ZrSnGe4Si2O16 (Cm), -2.4% [001] uniaxial strain; r²SCAN; cell volume per atom 9.6 Å³/atom
CdHgTe2 (P3m1), -1% uniaxial strain along [11-20]; Stillinger-Weber (force field); cell volume per atom 33.7 Å³/atom
B2 AgSc (Pm-3m); GGA-PBEsol; cell volume per atom 19.4 Å³/atom; vs measured: volume 19.86 Å³/atom (diffraction)
ZrNb3C4 (R-3m), +1% isotropic strain within the (0001) plane; GGA-PBEsol; cell volume per atom 11.5 Å³/atom
tin antimonide (P6/mmm); SevenNet-0 (machine-learned potential); cell volume per atom 28.9 Å³/atom; vs measured: SnSb (Fm-3m): volume 28.79 Å³/atom (diffraction)
Sr2MgWO6 (P4/mcc); GGA-PBEsol; cell volume per atom 12.5 Å³/atom
alpha-TeO2 (P41212), -1.5% biaxial strain in the (100) plane; GGA-PBEsol; cell volume per atom 14.2 Å³/atom; vs measured: unstrained TeO2 (P41212): volume 14.70 Å³/atom (diffraction)
GeAl2SnO6 (R3); MACE-MPA-0 (machine-learned potential); cell volume per atom 10.9 Å³/atom
Rb3K3Ag2O2 (P-4m2); PBE+D4; cell volume per atom 33.3 Å³/atom
Ga4TeSeS2 (P3m1), -0.8% isotropic strain within the (0001) plane; PBE+D3(BJ); cell volume per atom 24.0 Å³/atom
ZnSe (P4/nmm), -3% biaxial strain in the (001) plane; PBEsol+D3(BJ)-ATM; cell volume per atom 20.0 Å³/atom; vs measured: unstrained ZnSe (F-43m): volume 22.55 Å³/atom (diffraction)
HfZrTi2O8 (C2/m), +0.5% biaxial strain in the (100) plane; GGA-PBEsol; cell volume per atom 11.5 Å³/atom
PtNi3Si4 (Pm), -1.5% isotropic strain within the (100) plane; GGA-PBE; cell volume per atom 12.8 Å³/atom
γ-TiCu, pressure: 1.5 GPa; EAM (force field); cell volume per atom 14.6 Å³/atom; vs measured: TiCu (P4/nmm) at ambient pressure: volume 14.22 Å³/atom (diffraction)
Sr2ZrSnO6 (C2/m); rigid-ion Morse (force field); cell volume per atom 13.7 Å³/atom
PtPdNi2Si4 (Pm), -2% isotropic strain within the (010) plane; DFT-LDA; cell volume per atom 12.9 Å³/atom